ZnTe in F-43m, on the r2SCAN+rVV10 structure by G0W0 from r²SCAN → computed band-gap energy 2.6 eV; vs measured: band gap = 2.26 eV (cubic, 300 K)
delta-erbium sesquisulfide by DFT (LDA) → formation enthalpy -2.2 eV per atom
gadolinium calcium oxyborate in No. 8 by vdW-DF2 → lattice constant a 8.211 angstrom, lattice parameter b 16.336 angstrom, unit cell dimension c 3.607 angstrom, β 101.16 degrees; vs measured: a = 8.105, b = 16.032, c = 3.56 Å (295 K, powder XRD, on the paper's own axes)
cubic BZO by r²SCAN+D3 → elastic stiffness constant C33 328 GPa, elastic stiffness constant C44 91.9 GPa, elastic stiffness constant C66 91.9 GPa
orthorhombic iodine, on the r2SCAN+rVV10 structure by G0W0 from r²SCAN → computed band-gap energy 1.9 eV; vs measured: band gap = 1.3 eV
KGaSnSe4 in I222, on the r2SCAN+rVV10 structure by B3LYP → computed smallest direct gap 2.92 eV; vs measured: KGaSnSe4 (γ, cubic, Pa-3): band gap = 2.1 eV
RbAuCl4 in C2/c by HSE06+D3 → lattice constant a 12.187 angstrom, lattice parameter b 5.734 angstrom, unit cell dimension c 9.870 angstrom, β 101.56 degrees; vs measured: b = 5.902 Å (crystal structure determination, on the paper's own axes)
wurtzite AlN in P63mc by rVV10 → computed band-gap energy 4.0 eV; vs measured: band gap = 6.1 eV
pseudobrookite magnesium dititanate by r²SCANh → K_0 184 GPa; vs measured: bulk modulus = 158 GPa (karrooite (pseudobrookite type), disordered cations, K' fixed at 4, high-pressure X-ray diffraction)
HgYCsSe3 in No. 63 by DFT-PBE → formation enthalpy -1.3 eV per atom
Ga5Ba4LiSe12 in No. 114 by DFT-PBE → formation enthalpy -1.2 eV per atom
LaSbS2Br2 in No. 14 by vdW-DF2 → formation enthalpy -1.4 eV per atom
Mn2ZnAs2 in P-3m1 by vdW-DF3-opt2 → V/N 17 Å^3/atom; vs measured: volume = 19.13 Å³/atom (diffraction)
vanadium aluminum carbide MAX phase by r²SCAN, harmonic (remark: the same as without the splitting, since it is a metal in r²SCAN) → ω_max(Γ) with LO-TO splitting 699 1/cm
ilmenite FeTiO3 in R-3, on the r2SCAN+U structure by PBE0 → computed smallest direct gap 3.35 eV
Hg3Cs2S4 in No. 72, on the r2SCAN+rVV10 structure by evGW0 → computed smallest direct gap 3.47 eV; vs measured: band gap = 2.81 eV (direct)
gadolinium orthoferrite perovskite by optB86b-vdW → lattice constant a 5.646 angstrom, lattice parameter b 7.627 angstrom, unit cell dimension c 5.312 angstrom; vs measured: a = 5.609, b = 7.669, c = 5.349 Å (diffraction, on the paper's own axes)
B1 manganese monoxide by rev-vdW-DF2 (remark: in its own antiferromagnetic order) → magnetic moment 0.0 μB/atom
C40 vanadium disilicide by DFT-PBE → lattice constant a 4.566 angstrom, unit cell dimension c 6.365 angstrom; vs measured: a = 4.571, c = 6.372 Å
zircon-type scandium orthophosphate in No. 141 by BLYP → ω_max(Γ) with LO-TO splitting 1128 1/cm
half-Heusler SnCoTi by optB86b-vdW → spin contribution to the Ti magnetic moment 0.00 μB, spin contribution to the Co magnetic moment 0.00 μB
pyrite-type manganese diselenide in No. 205, on the r2SCAN structure by r²SCAN with independent particles and HSE06's gap, where absorption reaches 1 per μm (remark: by direct transitions alone, 0.26 eV above the indirect gap) → computed optical band gap energy 1.87 eV
Mg2Pb in Fm-3m by SCAN → V/N 26 Å^3/atom; vs measured: volume = 26.38 Å³/atom (293 K, diffraction)
rock-salt zirconium monocarbide in No. 225 by BEEF-vdW → V/N 13 Å^3/atom; vs measured: volume = 12.98 Å³/atom (298 K, diffraction)